Calculated properties

Formula	Symmetry	Method	Result	experimental value
tetragonal CoZr2	I4/mcm	optB88-vdW	Zr spin magnetic moment ms 0.00 μ_B; Co spin magnetic moment ms 0.00 μ_B	-
AuBe5-type Ni5Zr	-	optB86b-vdW	Zr spin magnetic moment ms 0.00 μ_B; Ni spin magnetic moment ms 0.00 μ_B	-
L12 AlZr3	-	LAK	Zr spin magnetic moment ms 0.38 μ_B	-
cubic Laves phase Zn2Zr	-	LAK	Zr spin magnetic moment ms 0.76 μ_B	-
C15 Co2Zr	-	rVV10	Zr spin magnetic moment ms 0.04 μ_B; Co spin magnetic moment ms 0.21 μ_B	-
ZrCl3	P63/mcm	r2SCANh	Zr spin magnetic moment ms 0.26 μ_B	-
MgCu2-type Fe2Zr	-	optB86b-vdW	Zr spin magnetic moment ms 0.36 μ_B; Fe spin magnetic moment ms 1.82 μ_B	ordered moment = -0.32 μB (single crystal, for Zr, 4.2 K, polarized and unpolarized neutron diffraction), ordered moment = 1.56 μB (MgCu2 type, for Fe)
CsCl-type CoZr	-	MS2	Zr spin magnetic moment ms 0.15 μ_B; Co spin magnetic moment ms 1.38 μ_B	-
ZrAu2	I4/mmm	HSEsol	Zr spin magnetic moment ms 0.20 μ_B	-